crystal, symmetry, system, method, remark, computed band gap [eV], measured
PtZr2Si2, Immm, -, HISS, -, 0.00, -
PdLaSb, F-43m, -, HSEsol, -, 0.60, -
AlCdCuS3, Cm, (001) in-plane biaxial strain of +1%, DSH, -, 2.65, -
PdHfBa2O6, Fm-3m, -, DFT (LDA), -, 1.14, -
Sr2Pd3Ge, R-3m, -, HSEsol, -, 0.00, -
Tl4HgCd3Cl4, I-42m, (001) in-plane biaxial strain of +1.2%, hybrid DFT (HSE06), -, 0.00, -
B19 PtTi, -, (001) in-plane biaxial strain of +1%, DFT (LDA), -, 0.00, -
NaGaS2, P-3m1, on the lattice of NaInS2, DFT (r2SCAN), -, 1.94, -
Zn5CdS4Te2, P3m1, constrained to the MgZn5S4Te2 lattice, DFT (PBEsol), -, 0.00, -
CuV2, Fmmm, -, hybrid DFT (HSE06), -, 0.00, -
Cu3Sb, P63/mmc, -, r²SCAN+SOC, -, 0.00, -
Ni7Au, Fm-3m, -, PBEsol+SOC, -, 0.00, -
ScSr2SbO6, C2/m, -, DD-RSH-CAM+SOC, -, 7.50, -
Cu, -, -2% strain applied along the [001] axis, HISS, -, 0.00, "unstrained Cu (Fm-3m): band gap 0 eV (a metal, no gap)"
Mg3CdO4, Imm2, on the lattice of Mg3ZnO4, RS-DDH, -, 4.65, -
PtGdCdGe2, F222, -, hybrid DFT (HSE06), -, 0.00, -
TlAgTe, P4/nmm, -, M06-SX, -, 0.93, -
MoTi5N6, P-3m1, -, r²SCAN+SOC, -, 0.00, -
Cd2ZnC3N6, C2/m, (010) in-plane biaxial strain of +2%, DD-RSH-CAM, -, 4.56, -
HfTi2O6, Cm, -, hybrid DFT (HSE06), -, 3.98, -
LiVPtZn, F-43m, -, DFT (PBEsol), doubtful: the gap is so narrow that the bands may be crossed or inverted, 0.04, -
Cu2Pt3Mo, P4/mmm, -, hybrid DFT (HSE06), -, 0.00, -
Hf2IrPd, I4/mmm, -, mTASK, -, 0.00, -
RuMgO4, Pnc2, "+1.6% biaxial strain in (001), no Poisson relaxation", hybrid DFT (HSE06), doubtful: it relaxed to a cell whose proportions differ from the given one's by over 8%, 0.95, -
NbGaBa2O6, Fm-3m, -, GW (G0W0@HSE06), -, 5.25, -
RuTiAl, I4mm, -, vdW-DF2, -, 0.00, -
Sn2Cu2Ca, C2/m, -, hybrid DFT (HSE06), -, 0.00, -
ordered RbCl0.25Br0.75, Pm-3m, +2.4% strain applied along the [110] axis, PBEsol+D3(BJ), -, 4.58, -
Sr2H4SeS3, Cm, -, HSE06+D3(BJ), -, 4.16, -
Sc2Sr3O5S, P4/mmm, (001) in-plane biaxial strain of +0.75%, AM05, -, 3.43, -
RuSr2H6, Fm-3m, -, WC, -, 2.14, -
anti-K2NiF4-type K4OBr2, -, -, hybrid DFT (HSE06), -, 2.19, -